{"formula": "TlBi2O4Br", "sg": "P4/mmm", "xc": "r2SCANh", "calculated direct band gap [eV]": 3.10, "calculated density [g cm⁻³]": 9.18, "E_hull (compound itself excluded from the hull) [meV atom⁻¹]": -1}
{"formula": "MnCN2 (manganese carbodiimide)", "sg": "Fdd2", "xc": "HSE06 hybrid DFT", "calculated direct band gap [eV]": 4.49, "calculated density [g cm⁻³]": 2.67}
{"formula": "NaZnMnI5", "sg": "R3", "xc": "r2SCAN meta-GGA", "calculated direct band gap [eV]": 2.68}
{"formula": "Na2LiBN2", "sg": "P42/mnm", "xc": "HSE06 hybrid DFT", "calculated direct band gap [eV]": 3.25}
{"formula": "CsLiF2", "sg": "C2/c", "xc": "HSE06 hybrid DFT", "calculated direct band gap [eV]": 8.76}
{"formula": "RbGeBr3 (rubidium germanium bromide)", "sg": "Pna21", "xc": "HSE06 hybrid DFT", "calculated direct band gap [eV]": 2.52}
{"formula": "YSnSe2Cl", "sg": "Pnma", "case": "no spin", "xc": "DFT (PBE)", "calculated direct band gap [eV]": 1.06}
{"formula": "Mg2CoO3", "sg": "Immm", "xc": "HSE06 hybrid DFT", "calculated direct band gap [eV]": 4.50}
{"formula": "K5Ag3F12", "sg": "C2/m", "xc": "r2SCAN meta-GGA", "calculated direct band gap [eV]": 0.47}
{"formula": "LuSiNS2", "sg": "P21", "xc": "HSE06 hybrid DFT", "calculated direct band gap [eV]": 1.64, "calculated density [g cm⁻³]": 5.29}
{"formula": "Na2TeO4 (sodium tellurate)", "sg": "Imma", "xc": "HSE06 hybrid DFT", "calculated direct band gap [eV]": 3.07, "calculated density [g cm⁻³]": 4.26, "E_hull (compound itself excluded from the hull) [meV atom⁻¹]": 221, "experiment": "Na2TeO4 (orthorhombic, Pbcn): density 4.28 g/cm³ (measured density)"}
{"formula": "Rb2LiScSb2", "sg": "Pccm", "xc": "HSE06 hybrid DFT", "calculated direct band gap [eV]": 1.49}
{"formula": "NaSnTeI", "sg": "P4/mmm", "xc": "HSE06 hybrid DFT", "calculated direct band gap [eV]": 0.58}
{"formula": "BaCrSiO4", "sg": "Pmn21", "xc": "r2SCAN+U", "calculated direct band gap [eV]": 2.11}
{"formula": "Ra2AcAsO6", "sg": "Fm-3m", "xc": "r2SCANh", "calculated direct band gap [eV]": 5.17, "calculated density [g cm⁻³]": 8.92, "E_hull (compound itself excluded from the hull) [meV atom⁻¹]": 107}
{"formula": "NaYF4 (sodium yttrium fluoride)", "sg": "I41/amd", "xc": "HSE06 hybrid DFT", "calculated direct band gap [eV]": 9.31}
{"formula": "Cs3TlAt2I2", "sg": "Fm-3m", "xc": "HSEsol", "calculated direct band gap [eV]": 3.24, "calculated band-gap energy (incl. SOC) [eV]": 1.97, "calculated density [g cm⁻³]": 5.87, "E_hull (compound itself excluded from the hull) [meV atom⁻¹]": 33}
{"formula": "NaCuHfSe3", "sg": "Cmcm", "xc": "HSE06 hybrid DFT", "calculated direct band gap [eV]": 1.09, "calculated band-gap energy (incl. SOC) [eV]": 0.97, "experiment": "NaCuHfSe3 (P21/m): band gap 1.3 eV (powder, diffuse reflectance)"}
{"formula": "TlSO2Cl", "sg": "P21", "xc": "HSE06 hybrid DFT", "calculated direct band gap [eV]": 3.83, "calculated density [g cm⁻³]": 3.70}
{"formula": "SrP2N4", "sg": "Ama2", "xc": "r2SCAN meta-GGA", "calculated direct band gap [eV]": 4.87}
{"formula": "AgSrF4", "sg": "I4/mcm", "xc": "HSE06 hybrid DFT", "calculated direct band gap [eV]": 3.21}
{"formula": "Tl2PbSiTe4", "sg": "I-42m", "xc": "HSE06 hybrid DFT", "calculated direct band gap [eV]": 1.18}
{"formula": "alpha-strontium manganite", "sg": "P63/mmc", "xc": "HSE06 hybrid DFT", "calculated direct band gap [eV]": 3.60, "calculated density [g cm⁻³]": 5.47, "experiment": "SrMnO3 (4H hexagonal perovskite, P63/mmc): band gap 2.5 eV (film, UV-Vis transmission)"}
{"formula": "LaPaO4", "sg": "I41/amd", "xc": "HSE06 hybrid DFT", "calculated direct band gap [eV]": 4.58}
{"formula": "TmScTeS2", "sg": "C2/m", "xc": "HSE06 hybrid DFT", "remark": "4f levels left out", "calculated direct band gap [eV]": 2.40}
{"formula": "Ba2TbNbO6", "sg": "I4/m", "xc": "HSE06 hybrid DFT", "remark": "4f levels left out", "calculated direct band gap [eV]": 4.71}
{"formula": "Dy2VO5", "sg": "P21/c", "xc": "r2SCAN+U", "remark": "4f levels left out", "calculated direct band gap [eV]": 1.43}
{"formula": "Ba3AgZnP3", "sg": "P21/m", "xc": "HSE06 hybrid DFT", "calculated direct band gap [eV]": 1.51}
{"formula": "Tm2TeO6", "sg": "R-3", "case": "no spin", "xc": "r2SCAN+rVV10", "remark": "4f levels left out", "calculated direct band gap [eV]": 4.14}
{"formula": "ZnGaZrN3", "sg": "R3m", "xc": "HSE06 hybrid DFT", "calculated direct band gap [eV]": 3.40}
{"formula": "Cs3SbS3", "sg": "R3m", "xc": "HSE06 hybrid DFT", "calculated direct band gap [eV]": 3.50}
{"formula": "Fe(OH)2", "sg": "P-3m1", "xc": "HSE06 hybrid DFT", "calculated direct band gap [eV]": 3.06}